Simulation summary

At the DFT (PBEsol) level, Cd3HgS2Te2 in P3m1 (+2% uniaxial strain along [0001]) shows a calculated band gap of 0.00 eV.
According to HSEsol, monoclinic Li1 O8 in C2 (biaxially strained by -0.8% in the (001) plane) has a calculated band gap of 0.00 eV.
At the r²SCAN0 level, tetragonal Be1 C1 N2 in I-42d shows a calculated band gap of 6.84 eV.
At the PBE0+SOC level, tetragonal Mg1 O4 Se1 in I-4 (+1.5% (001) biaxial strain, out-of-plane dimension fixed) shows a calculated band gap of 7.02 eV.
At the DFT (PBEsol) level, orthorhombic C4 Hf1 Ta1 V2 in Pmm2 (in the TiV2TaC4 lattice) shows a calculated band gap of 0.00 eV.
At the HSE06 hybrid DFT level, BaNiPF in P4/nmm (-0.8% biaxial strain in the (001) plane) shows a calculated band gap of 0.00 eV.
According to mBEEF, rhombohedral Ga1 Hf2 Mn3 in R-3m (biaxially strained by -0.5% in the (0001) plane) has a calculated band gap of 0.00 eV.
According to HSE06 hybrid DFT, trigonal Mg2 P2 Zn1 in P3m1 (in the Mg2ZnAs2 lattice) has a calculated band gap of 1.50 eV.
According to DD-r²SCANH, 2H-WSe2 (under an applied pressure of 3 GPa) has a calculated band gap of 1.23 eV. Experiment gives WSe2 (layer-type, P63/mmc) at ambient pressure a band gap of 1.2 eV.
According to HSE12, cubic Cl6 Cs2 Ge1 Mg1 in Fm-3m (in the Cs2CdGeCl6 lattice) has a calculated band gap of 4.35 eV.
According to HISS, tetragonal Ag1 Al1 Ga1 Li1 S4 in I-4 has a calculated band gap of 3.46 eV.
At the HSE06 hybrid DFT level, orthorhombic Be1 Se1 Te1 Zn1 in Pmm2 shows a calculated band gap of 2.34 eV.
At the HSE06 hybrid DFT level, rock-salt SnSb in Fm-3m shows a calculated band gap of 0.00 eV. In the lab, SnSb (alloy, R-3m) shows a band gap of 0 eV (metallic, no gap).
At the M06-SX level, cubic Ag1 Ca1 Ga1 Y1 in F-43m shows a calculated band gap of 0.00 eV.
According to LAK, rhombohedral ordered Cd0.8Hg0.2Se0.2Te0.8 in R3m has a calculated band gap of 0.49 eV.
At the HSE06 hybrid DFT level, orthorhombic Au1 La1 S1 Sr1 Te2 in Cmcm (+1.6% (001) biaxial strain, out-of-plane dimension fixed) shows a calculated band gap of 1.45 eV.
According to HISS, tetragonal Al1 Cu1 S4 Sn1 in I-4 has a calculated band gap of 3.13 eV.
At the r2SCAN meta-GGA level, KTaO3 in Pm-3m shows a calculated band gap of 2.58 eV. When KTaO3 (Pm-3m) is measured, the band gap is 3.55 eV (295 K, spectroscopic ellipsometry).
According to vdW-DF-cx, Cr2CP2 in C2/m (on the lattice of V2CP2) has a calculated band gap of 0.00 eV.
According to Hartree-Fock, antifluorite Sr2Si has a calculated band gap of 5.16 eV.
According to HSE06 hybrid DFT, cubic Cu1 Ru2 Ta1 in Fm-3m has a calculated band gap of 0.00 eV.
According to optB88-vdW, tetragonal ordered Mg0.2Hg0.8Se0.8Te0.2 in I-4m2 has a calculated band gap of 0.00 eV.
At the HSE06 hybrid DFT level, tetragonal As2 Cd1 in I4_122 shows a calculated band gap of 0.92 eV. Measurements on As2 Cd1 (I4122) find a band gap of 1.0 eV (298 K).
According to GW (G0W0 from PBEsol), YAl2GaN4 in Pm has a calculated band gap of 3.27 eV.
At the WC level, monoclinic Ba6 S2 Se3 Te1 in C2/m shows a calculated band gap of 1.81 eV.
At the HISS+SOC level, cubic Hf1 Ta1 V4 in F-43m shows a calculated band gap of 0.00 eV.
At the HSE03 level, hexagonal C2 Si1 Ti3 in P6_3/mmc shows a calculated band gap of 0.00 eV. In experiments on C2 Si1 Ti3 (P63/mmc), the band gap is 0 eV (a metal, no gap).
According to DFT (PBEsol), trigonal Pb5 S5 Se1 Sn1 in P3m1 (biaxially strained by +3.6% in the (0001) plane) has a calculated band gap of 0.00 eV.
At the DFT (PBEsol) level, orthorhombic Ag1 Co1 Er1 in Imma shows a calculated band gap of 0.00 eV.
At the HISS+SOC level, D022 TaAl3 in I4/mmm shows a calculated band gap of 0.00 eV. As measured, TaAl3 (I4/mmm) has a band gap of 0 eV (metallic, no gap).
At the HSE06 hybrid DFT level, WRh2Al in I4/mmm shows a calculated band gap of 0.00 eV.
At the rMS-RPBEl level, post-perovskite MgGeO3 in Cmcm (-2% biaxial strain in the (010) plane) shows a calculated band gap of 3.31 eV. As measured, unstrained MgGeO3 (Pbca) has an optical gap of 5.68 eV (polycrystal, 295 K, diffuse reflectance).